Calculated properties

Within DFT (PBE), Na6BiSb (space group R-3m) is found to have a magnetic moment of 0.00 Bohr magnetons per atom.

Within HSE06 hybrid DFT, CsRbP₃ (space group Fmmm, orthorhombic) is found to have a computed minimum vertical gap between the valence and conduction bands of 1.40 eV.

Within r2SCAN meta-GGA, Mn₃Si (space group Pm3̄n, cubic) (non-spin-polarized) is found to have a shear modulus μ of 120 GPa and an E-modulus of 316 GPa.

Within r2SCAN meta-GGA, Ti4Ru7Sn4 (space group P-43m) is found to have a volumetric mass density of 9.47 g/cc, an energy relative to competing phases of 40 meV/atom, a crystal binding energy relative to isolated atoms of 5.65 eV atom⁻¹ and a DOS at the Fermi level of 0.34 per eV per atom.

Within r²SCAN+U, CaNiTi₂O₆ (space group R3, rhombohedral) is found to have a volume per atom of 11.0 A^3/atom.

NiCr2O7 (space group P21) was studied in DFT (PBE), where its maximum magnetic moment on an individual atom equals 1.42 μB, its J_s equals 0.00 T and its energy change from FM to the most stable non-FM ordering equals -13 meV per magnetic atom.

Within r2SCAN meta-GGA, MnZnSi2As4 (space group Pmc21) is found to have a magnetic moment of 0.00 Bohr magnetons per atom.

Cs₂HfF₆ (space group P3̄m1, trigonal) was studied in an optimally tuned hybrid with spin-orbit coupling, where its computed band gap E_g equals 12.41 eV.

Within r²SCAN+rVV10, KAg₂VS₄ (space group Ama2, orthorhombic) is found to have a volumetric mass density of 3.64 g/cc, an energy relative to competing phases of 28 meV/atom and a crystal binding energy relative to isolated atoms of 3.82 eV atom⁻¹.

Na₄HgP₂ (space group R3̄m, rhombohedral) was studied in a fit to the RPA's screening (on r²SCAN's bands), where its range-separation parameter μ equals 1.05 Å⁻¹.

Within r²SCAN+rVV10, β-GaS is found to have an E_form of -0.77 eV atom⁻¹. Experiment gives it a formation enthalpy of -209.2 kJ/mol, or -1.084 eV/atom (hexagonal, 298 K).

Fr₄SnPo₂Se (space group Cmc2₁, orthorhombic) was studied in r²SCAN+rVV10, where its volume per atom equals 53.3 A^3/atom.

La₂Ni₂Se (space group R3̄m, rhombohedral) was studied in r²SCAN+rVV10, where its volumetric mass density equals 6.88 g/cc, its energy relative to competing phases equals 27 meV/atom, its crystal binding energy relative to isolated atoms equals 5.24 eV atom⁻¹ and its DOS at the Fermi level equals 0.84 per eV per atom.

KCeGa8 (space group Cmmm) was studied in r2SCAN meta-GGA, where its volume per atom equals 20.6 A^3/atom.

Within r²SCAN+rVV10, vacancy-ordered double perovskite Rb₂PdI₆ is found to have a volume per atom of 38.3 A^3/atom. Measurements on Rb2PdI6 (Fm-3m) find a volume of 38.87 Å³/atom (diffraction).

Na₃WN₃ (space group Aem2, orthorhombic) was studied in r2SCAN meta-GGA, where its volume per atom equals 15.4 A^3/atom. Experiment gives Na3WN3 (Cc) a volume of 15.37 Å³/atom (293 K, diffraction).

Within HSE06 hybrid DFT, Li₂CoAlS₄ (space group P2/c, monoclinic) is found to have a computed minimum vertical gap between the valence and conduction bands of 2.40 eV.

Within r²SCAN+U+rVV10, Fe₂TeCl₂ (space group I4̄m2, tetragonal) is found to have a magnetic moment of 0.00 Bohr magnetons per atom.

Sn (space group P43212) was studied in DFT (PBE), where its magnetic moment equals 0.00 Bohr magnetons per atom.

Within r2SCAN meta-GGA, Sr₂CaF₆ (space group Immm, orthorhombic) is found to have a static dielectric constant ε_0 of 7.1.

K₂PbCl₆ (space group Fm3̄m, cubic) (start: r²SCAN) was studied in GW (G0W0@r²SCAN), where its computed band gap E_g equals 3.36 eV.

Ni7O8 (space group C2/m) was studied in r²SCAN+U, where its maximum magnetic moment on an individual atom equals 1.68 μB, its abs((N_↑ − N_↓)/(N_↑ + N_↓)) at E_F equals 100 % and its energy change from FM to the most stable non-FM ordering equals -34 meV per magnetic atom.

Within DD-RSH-CAM with spin-orbit coupling, InSBr (space group P2₁/m, monoclinic) is found to have a computed band gap E_g of 3.70 eV.

Within DFT (PBE), gamma-Pb₃V₂O₈ is found to have a volume per atom of 15.1 A^3/atom. Experiment gives Pb3V2O8 (R-3m) a volume of 16.27 Å³/atom (diffraction).